Simulation summary

Task: estimate the WC result for InGaSc2Al2N6 [Cm].
Answer: calculated electronic band gap 2.25 eV

Task: estimate the HSE06@PBE result for the (11-20) surface of LaLuO3 [P3m1] (7.5 Å film).
Answer: calculated electronic band gap 4.35 eV
Experimentally, bulk LaLuO3 (perovskite, Pnma) has an optical gap of 5.6 eV.

Task: estimate the rev-vdW-DF2 result for a slab model of the (110) surface of SnPbS<sub>2</sub> (about 12 Å thick ({100} on the underlying cubic axes), with Cd for the outermost Pb).
Answer: calculated electronic band gap 0.00 eV

Task: estimate the HSE06 hybrid DFT result for NbVO5 [Cm].
Answer: calculated electronic band gap 3.19 eV

Task: estimate the HSE06@PBE result for a slab model of the (11-20) surface of AlBN<sub>2</sub> (about 9 Å thick ({110} on the underlying cubic axes), with As for the outermost N).
Answer: calculated electronic band gap 2.54 eV

Q: What does DFT (PBEsol) give for the (001) surface of scheelite-type YVO4 [I41/a] (5.6 Å film)?
A: The calculated electronic band gap is 3.19 eV.
Experiment gives bulk YVO4 (I41/amd) an optical gap of 4.0 eV (absorption edge, approximate).

Task: estimate the PBE+D3(BJ) result for ordered TiBr<sub>1.5</sub>Cl<sub>2.5</sub> [P1].
Answer: calculated electronic band gap 1.98 eV

Q: What does PBE0@PBE give for an ultrathin sheet of aluminum monotelluride?
A: The calculated electronic band gap is 2.78 eV.

Q: What does HSE06 hybrid DFT give for a (110) film of HgSe (about 9 Å thick, with S for the outermost Se)?
A: The calculated electronic band gap is 1.30 eV.

Q: What does rev-vdW-DF2 give for the (11-20) surface of Zn2SSe [R3m] (4.0 Å film)?
A: The calculated electronic band gap is 2.47 eV.

Q: What does DFT-LDA give for an ordered Sc<sub>0.8</sub>Al<sub>0.2</sub>N(100) slab [C2/m] (18.2 Å film)?
A: The calculated electronic band gap is 0.00 eV.

Q: What does DFT (PBE) give for cobalt(III) chloride [P6<sub>3</sub>/mcm]?
A: The calculated electronic band gap is 0.85 eV.

Q: What does r2SCAN meta-GGA give for AlBNP [P3m1]?
A: The calculated electronic band gap is 1.60 eV.

Q: What does HSE06@PBE give for Rh2O3(II)-type alumina?
A: The calculated electronic band gap is 7.14 eV.
In the lab, Al2O3 (phase not stated) shows a band gap of 8.8 eV (direct).

Task: estimate the HSE06 hybrid DFT result for ZrTiN<sub>2</sub>Cl<sub>2</sub> [Pmm2].
Answer: calculated electronic band gap 2.06 eV

Q: What does DFT (PBEsol) give for an Al<sub>5</sub>P<sub>2</sub>As<sub>2</sub>Sb(010) slab [Imm2] (6.0 Å film)?
A: The calculated electronic band gap is 0.00 eV.

Q: What does DFT (PBEsol) give for ScGa2AlO6 [R3]?
A: The calculated electronic band gap is 3.81 eV.

Q: What does optB88-vdW give for a Hf<sub>2</sub>PtCu(110) slab [P4/mmm] (9.4 Å film)?
A: The calculated electronic band gap is 0.00 eV.

Q: What does DFT-LDA give for Mg<sub>2</sub>CdZn<sub>3</sub>O<sub>6</sub> [P31m]?
A: The calculated electronic band gap is 1.35 eV.

Task: estimate the r2SCAN meta-GGA result for a ThAg<sub>2</sub>(10-11) slab [P6/mmm] (10.3 Å film).
Answer: calculated electronic band gap 0.00 eV

Q: What does HSE06@PBE give for an ultrathin sheet of MoSeTe [P6<sub>3</sub>mc] (3 layers) (remark: doubtful: the step to a band edge, which was taken from another method's bands, may not hold here)?
A: The calculated electronic band gap is 0.63 eV.

Task: estimate the HSE06@PBE result for a gallium phosphate(100) slab [I-4] (7.5 Å film).
Answer: calculated electronic band gap 4.85 eV
As measured, bulk GaPO4 (P3121) has a band gap of 7.1 eV.

Task: estimate the HSE06@PBE result for an ultrathin sheet of gallium(II) sulfide [R3m] (2 layers).
Answer: calculated electronic band gap 2.82 eV
Experimentally, GaS (3-layer polytype, R3m) has a band gap of 2.53 eV (nanostructure, optical).

Q: What does DFT (PBEsol) give for Cu<sub>5</sub>Zn<sub>2</sub> [R-3m]?
A: The calculated electronic band gap is 0.00 eV.

Q: What does r2SCAN+D3(BJ) give for a Ga<sub>2</sub>Al<sub>2</sub>GeO<sub>8</sub>(001) slab [C2/m] (15.2 Å film)?
A: The calculated electronic band gap is 2.15 eV.

Task: estimate the HSE06@PBE result for an In<sub>2</sub>AlAs<sub>3</sub>(100) slab [I-4m2] (4.2 Å film).
Answer: calculated electronic band gap 2.23 eV

Task: estimate the r2SCAN+D3(BJ) result for an ultrathin sheet of I-copper tungsten sulfide (2 layers).
Answer: calculated electronic band gap 1.74 eV
In experiments on bulk Cu2WS4 (I-42m), the band gap is 2.1 eV (powder, diffuse reflectance).

Task: estimate the DFT-LDA result for a chalcopyrite copper gallium diselenide(110) slab [I-42d] (5.9 Å film).
Answer: calculated electronic band gap 0.64 eV
In the lab, bulk CuGaSe2 (chalcopyrite, I-42d) shows a band gap of 1.66 eV.

Q: What does rSCAN give for an ultrathin sheet of HfSeTe [P3m1] (3 layers)?
A: The calculated electronic band gap is 0.00 eV.

Q: What does HSE06 hybrid DFT give for an ultrathin sheet of WZrSe<sub>4</sub>?
A: The calculated electronic band gap is 0.00 eV.

Q: What does r2SCAN meta-GGA give for the (10-11) surface of Al [R-3m] (5.8 Å film)?
A: The calculated electronic band gap is 0.00 eV.
When bulk Al (phase not stated) is measured, the band gap is 0 eV (a metal, no gap).

Task: estimate the r2SCAN meta-GGA result for an In<sub>2</sub>Au<sub>3</sub>Sb<sub>5</sub>(11-20) slab [R3m] (6.7 Å film).
Answer: calculated electronic band gap 0.00 eV